Formula, Space group, Case, Theory, Remark, Calculated electronic band gap [eV], expt.
HgSe, R3m, in the CdSe lattice, PBEsol, -, 0.00, unstrained HgSe (F-43m): band gap 0.0 eV (zero-gap material)
Co₆MgScTi₄, I4/mmm, pressure: 5 GPa, PBEsol, -, 0.00, -
Mn₂NiPd₃, C2/m, under uniaxial strain of -1.6% in the [010] direction, PBEsol, -, 0.00, -
Cl₂FSn, I4/mmm, -, B1WC, -, 2.34, -
CdMg₅SSe₅, P3m1, -, LDA, -, 1.95, -
CMnO₃, P2/c, "two-up, one-down spin sequence", HSE06, -, 4.77, -
Se₅TeZn₆, P3̄m1, -, HSE06, -, 0.00, -
GdBi2O4Cl, P4/mmm, -2% biaxial strain in the (001) plane, HSE06, -, 2.61, "unstrained GdBi2O4Cl (P4/mmm): band gap 2.34 eV (powder, diffuse reflectance)"
Cd₄S₂SeTe, Amm2, (100) plane strained biaxially by +1.6%, LDA, -, 0.00, -
Al₂AsGaInP₂Sb, Cm, (010) plane strained biaxially by -2%, r²SCAN, -, 0.48, -
In3GaAl2Sb6, Pmm2, -, r²SCAN, -, 0.58, -
CGe, P4̄m2, -, PBEsol, doubtful: it relaxed to a cell whose proportions differ from the given one's by over 8%, 0.00, -
Ta4VW, Pmmm, -, HSE06, -, 0.00, -
MgO₄Sr₃, Pm3̄m, -, LDA, -, 2.21, -
CrSn₂, P6₂22, (0001) plane strained biaxially by -1.5%, HSE06, -, 0.00, -
fcc Ar, -, pressure: 6 GPa, SCAN, -, 10.23, "Ar (fcc, Fm-3m) at ambient pressure: band gap 14.2 eV"